Calculated properties

crystal	symmetry	case	theory	remark	result	experiment
MnGeO4	P21/c	temperature: 300, grain: 20	r²SCAN	without scattering by spins	largest principal value of the r2SCAN BTE lattice thermal conductivity tensor at 300 K 47.13 W/m·K; lattice contribution to the thermal conductivity at 300 K (directional average, single isotope per element, r2SCAN + BTE) 38.26 W/m·K; lattice thermal conductivity along the a axis at 300 K from the Boltzmann transport equation with r2SCAN 46.99 W/m·K; b-axis lattice thermal conductivity at 300 K from the Boltzmann transport equation with r2SCAN 31.83 W/m·K; c-axis lattice thermal conductivity at 300 K from the Boltzmann transport equation with r2SCAN 38.11 W/m·K	-
FeRhO3	R3c, No. 161	-	r²SCAN+U	-	shear modulus G 83 GPa; Young's modulus 223 GPa	-
Sr2Pb	P63/mmc, No. 194	-	HSE06	-	mean atomic volume 37 A^3/atom	Sr2Pb (Pnma): volume 38.47 Å³/atom (diffraction)
GaAl2N3	P63mc, No. 186	temperature: 300	r²SCAN	-	c-axis lattice thermal conductivity at 300 K from the Boltzmann transport equation with r2SCAN 96.59 W/m·K	-
h-MgO	P63/mmc	temperature: 300, grain: 20	Boltzmann equation in the hybrid HSE06	-	orientationally averaged κph at T = 300 K from the BTE with HSE06 force constants 78.01 W/m·K; κL along the lowest-κ direction at 300 K (HSE06, BTE) 56.11 W/m·K; κL,max/κL,min at 300 K (HSE06, BTE) 2.17; average phonon linewidth as a percentage of frequency at 300 K from a BTE calculation at the HSE06 level 0.80 %; relative coherence contribution to the lattice thermal conductivity at 300 K (BTE, HSE06) 0.00 %; κl,avg (HSE06, T = 300 K, grain size 20 nm) 19.6 W/m·K	MgO (cubic, Fm-3m): thermal conductivity 36 W/(m K)
Y4Zr3O12	P-1, No. 2	temperature: 300	r²SCAN	-	c-axis lattice thermal conductivity at 300 K from the Boltzmann transport equation with r2SCAN 5.37 W/m·K	-
Cu2S	P-3m1	(01-11) surface	r²SCAN+rVV10	perhaps lowered by a distortion	surface energy 0.3 J/m²	-
(S6)(As4O6)	R-3m, No. 166	-	G0W0 with the Bethe-Salpeter equation (from r²SCAN)	-	lowest G₀W₀-BSE excitation energy at Q = 0 3.01 eV; theoretical excitonic binding energy entering the optical bandgap 1.23 eV	-
MoO2	P63/mmc	-	r²SCAN+rVV10	-	bulk modulus B 111 GPa	-
diindium selenide (In2Se)	P-3m1, No. 164	-	r²SCAN+rVV10	-	mean atomic volume 27 A^3/atom	-
LiZnSCl	R3m, No. 160	-	r²SCAN	-	bulk modulus B 47 GPa	-
Ra2ZrTiO6	Fm-3m	-	r²SCAN	-	high-frequency dielectric constant ε∞ (r2SCAN) 5.23	-